Calculated properties

[DFT-PBEsol] GaInTe2, sheet: mean in-plane stiffness (2D Young's modulus) = 49.80 N/m
[SevenNet-l3i5 (machine-learned potential)] Co2Rh3Ru (C2/m, no. 12), +2.4% biaxial strain in the (001) plane, other dimensions held: energy relative to the unstrained structure = 22.84 meV/atom, average of the two in-plane principal stresses (tension taken as positive) = 10.81 GPa
[DFT-PBEsol] AuNb3 (Pm-3n, no. 223), +3% uniaxial strain along [110]: mass density = 11.34 g/cm³, average nearest-neighbour interatomic distance = 2.663 Å, smallest first-neighbour distance of niobium = 2.576 Å, maximum first-shell bond length around niobium = 3.257 Å, average transverse strain = -1.063 %
[DFT-r2SCAN] rock salt PbSe (Fm-3m, no. 225): me* = 0.15 m_e; vs experiment: electron mass = 0.3 m_e (NaCl type, 300 K, density-of-states)
[DFT-PBE] sphalerite-type CdSe: Hill shear modulus = 14.27 GPa, VRH Young's modulus = 38.80 GPa, C11 = 56.95 GPa, C12 = 40.58 GPa, C44 = 20.70 GPa; vs experiment: CdSe (F-43m): Young's modulus = 53 GPa (film, on GaSb (211)B substrate, nanoindentation); CdSe (P63mc): shear modulus = 15.29 GPa (polycrystal, 295 K, from pulse-echo speeds of sound)
[SCAN] Co2Fe3Ni (P4/mmm, no. 123), +5.4% shear strain between [100] and [001]: magnetic moment per atom = 2.24 μ_B/atom
[DFT-r2SCAN] pseudobrookite MgO5Ti2, +2% biaxial strain in the (100) plane, other dimensions held: calculated minimum direct energy gap = 3.243 eV; vs experiment: unstrained MgO5Ti2 (pseudobrookite, Cmcm): band gap = 3.4 eV
[DFT (LDA)] CoCu (R-3m, no. 166), +1.5% uniaxial strain along [11-20]: D(E) averaged from about 0.2 eV below to about 0.2 eV above EF = 1.072 states/eV per atom, mean Fermi velocity ⟨vF⟩ = 3.232 10⁵ m/s, near-EF spin polarization = -65.94 %, maximum local spin moment = 1.552 μ_B
[PBE+D3(BJ)] Zr2N2ClBr (Pmm2), on the lattice of Ti2N2ClBr: calculated band-gap energy = 2.10 eV
[PBEsol+D3(BJ)] LaB6 (Pm-3m), +1.5% uniaxial strain along [001], other dimensions held: D(E) averaged from about 0.2 eV below to about 0.2 eV above EF = 0.127 states/eV per atom, energy relative to the unstrained structure = 3.363 meV/atom, uniaxial normal stress (compression negative) = 7.313 GPa
[WC] NiSi (Pmmn, no. 59): D(E) averaged from about 0.2 eV below to about 0.2 eV above EF = 0.279 states/eV per atom, mean Fermi velocity ⟨vF⟩ = 5.793 10⁵ m/s
[MACE-MPA-0+D3(BJ) (machine-learned potential)] InN6Sc5 (C2/m, no. 12), -1.6% biaxial strain in the (001) plane: energy relative to the unstrained structure = 8.720 meV/atom, average of the two in-plane principal stresses (tension taken as positive) = -7.971 GPa